Calculated properties

B-tantalum(V) oxide was studied in DD-r²SCANH with spin-orbit coupling, where its calculated band gap Eg equals 5.29 eV. Experiment gives Ta2O5 (Amm2) a band gap of 4.0 eV (powder, diffuse reflectance). Within HSE06, PtIrCl8 [C2/m] is found to have a calculated band gap Eg of 1.99 eV. Be2PbPt3 [P6/mmm] was studied in PBE, where its calculated band gap Eg equals 0.00 eV. Within HSE06, Ag3AsS4 (silver tetrathioarsenate) [Pmn21] is found to have a calculated band gap Eg of 1.57 eV. orthorhombic CsPbCl3 [Pnma] was studied in HSE06, where its calculated band gap Eg equals 3.13 eV. Within r²SCAN+D4, Br2Mo3S6 [Amm2] is found to have a calculated band gap Eg of 0.68 eV. Within HSE06, BaCdO2 [Pnma] is found to have a calculated band gap Eg of 2.28 eV. Within r2SCAN, Al3B8Fe8Hg2 [Immm] is found to have a calculated band gap Eg of 0.00 eV.